r²SCAN+D3(BJ)-ATM predicts that Zn5HgO6 [C2/m, #12] has an average volume per atom of 10 Å^3/atom.
GGA-PBEsol predicts that L12 TiPd3 [Pm-3m, #221] has an average volume per atom of 14 Å^3/atom. In experiments on TiPd3 (Pm-3m), the volume is 13.94 Å³/atom (diffraction).
PBEsol+D3(BJ) predicts that SrCuAs [P63/mmc] has an average volume per atom of 21 Å^3/atom.
optPBE-vdW gives CaSiTeO6 [P312] an average volume per atom of 12 Å^3/atom.